Computed values

- rutile hafnium dioxide: DFT-LDA mean atomic volume 12.1 Å^3/atom; vs measured: HfO2 (P21/c): volume 11.53 Å³/atom (diffraction)
- Zr3VO8 in Pm-3m, at 2 GPa: MACE-MPA-0 (machine-learned potential) mean atomic volume 10.9 Å^3/atom
- PbBe$_{2}$Ge$_{2}$ in P4/nmm, +3% strain applied along the [100] axis: DFT-LDA mean atomic volume 16.3 Å^3/atom
- Al$_{3}$PAsBi in Imm2: GGA-PBEsol mean atomic volume 24.7 Å^3/atom
- trigonal Se in P3121: r2SCAN+D3(BJ) mean atomic volume 27.0 Å^3/atom; vs measured: volume 26.10 Å³/atom (diffraction)
- AgPO$_{3}$ (silver(I) metaphosphate) in R3m: SevenNet-l3i5 (machine-learned potential) mean atomic volume 14.7 Å^3/atom; vs measured: AgPO3 (P21/c): volume 13.11 Å³/atom (diffraction)
- Y$_{2}$O$_{3}$ (yttrium(III) oxide) in R$\bar{3}$c, +1.5% (0001) biaxial strain: GGA-PBE mean atomic volume 15.0 Å^3/atom; vs measured: unstrained Y2O3 (Ia-3): volume 14.90 Å³/atom (295 K, diffraction)
- ordered InP$_{0.5}$As$_{0.5}$ in P$\bar{4}$m2, P = 1 GPa: GFN1-xTB (tight binding) mean atomic volume 26.8 Å^3/atom
- α-plumbous oxide in P4/nmm, -1.5% (001) biaxial strain: DFT-LDA mean atomic volume 18.9 Å^3/atom; vs measured: unstrained PbO (P4/nmm): volume 19.83 Å³/atom (295 K, diffraction)
- W$_{2}$C (tungsten hemicarbide) in Pbcn, +0.8% strain applied along the [001] axis: GGA-PBEsol mean atomic volume 12.3 Å^3/atom
- ZrPt$_{3}$SSe$_{7}$ in P3m1: PBE+D3(BJ) mean atomic volume 20.9 Å^3/atom
- LaAgZn in P$\bar{6}$m2, +2% strain applied along the [11$\bar{2}$0] axis: PET-MAD-S 1.6 (machine-learned potential) mean atomic volume 23.4 Å^3/atom
- Ba$_{2}$TiSnO$_{6}$ in P4/mmm: GGA-PBEsol mean atomic volume 13.3 Å^3/atom
- CoCuAl2 in Fm-3m: GGA-PBEsol mean atomic volume 12.0 Å^3/atom
- ordered Ta$_{0.5}$Nb$_{0.5}$As$_{0.5}$P$_{0.5}$ in Imm2, +2% (001) biaxial strain: GGA-PBE mean atomic volume 17.2 Å^3/atom
- Y$_{5}$Al$_{3}$N$_{8}$ in C2/m: r²SCAN mean atomic volume 12.8 Å^3/atom